PET-OMAD-S+D3(BJ) (machine-learned potential) run on ordered Cd0.8Hg0.2Te (space group I-4), +2% biaxial strain in the (001) plane finished: volume = 33 Å^3/atom
DFT (PBE) run on ordered GeZr0.5Ti0.5O3 (space group Amm2) (remark: without LO-TO splitting) finished: highest-frequency Γ mode without LO–TO splitting = 879 cm^-1
PET-OMat-S (machine-learned potential) run on MoS4V (space group P-6m2) (remark: doubtful: it includes the strain energy of another functional's geometry) finished: formation energy per atom = -0.9 eV/atom
DFT (PBE) run on Ag2PdSn (space group Pm) finished: formation energy per atom = -0.2 eV/atom
rev-vdW-DF2 run on ordered Sn0.5Ge0.5S (space group P4mm) (remark: doubtful: the gap is so narrow that the bands may be inverted) finished: harmonic mean of the directional hole effective masses = 0.407 m0
r2SCAN meta-GGA run on ordered In0.5Ga0.5As0.5Sb0.5 (space group P3m1) finished: average DOS within approximately ±0.2 eV of the Fermi level = 0.090 states/eV per atom
HSE06 hybrid DFT run on O3-NaCoO2 (space group R-3m) finished: computed band-gap energy = 4.0 eV
LDA+U run on Sc3Tl (space group Pm-3m) (remark: without LO-TO splitting) finished: highest-frequency Γ mode without LO–TO splitting = 236 cm^-1
LDA+SOC run on AlNbRu6 (space group P4/mmm), +3.6% biaxial strain in the (001) plane finished: computed band-gap energy = 0.0 eV
HSEsol run on ordered Ge2.5Si0.5N4 (space group Pm), +1% biaxial strain in the (100) plane finished: computed minimum direct band gap = 3.873 eV
RPBE run on F4MnNi (space group Cmmm) (remark: doubtful: it includes the strain energy of another functional's geometry) finished: formation energy per atom = -2.0 eV/atom
MACE-MPA-0 (machine-learned potential) run on AsFeO4 (space group Cmcm) finished: volume = 12 Å^3/atom [expt.: AsFeO4 (P21/c): volume 12.36 Å³/atom (diffraction)]